Calculated properties

Compound & Symmetry & Method & Cell volume per atom [Å³/atom] & experiment \\
\hline
rhombohedral Cs$_{7}$Fe$_{4}$Te$_{8}$ & No. 160 & r2SCAN+rVV10 & 40.9 & Cs7Fe4Te8 (C2/c): volume = 40.75 Å³/atom (diffraction) \\